1. PbSiP2 in P3m1, trigonal, under biaxial strain of +1.6% in the (0001) plane, other dimensions fixed: HSEsol calculated minimum direct band gap 1.385 eV
2. WZrSiN in R3m, rhombohedral, under an applied pressure of 10 GPa: PET-MAD-S 1.6 (machine-learned potential) (remark: doubtful: it relaxed to a cell whose proportions differ from the given one's by over 8%) volume 13.2 Å^3/atom
3. NbTi7C4 in R3m, rhombohedral, (10-10) plane strained biaxially by +1.2%: PET-MAD-S 1.6 (machine-learned potential) volume 13.5 Å^3/atom
4. RhSi in P21/c: PET-OMAD-S (machine-learned potential) volume 13.0 Å^3/atom [lab value: volume = 13.04 Å³/atom (diffraction)]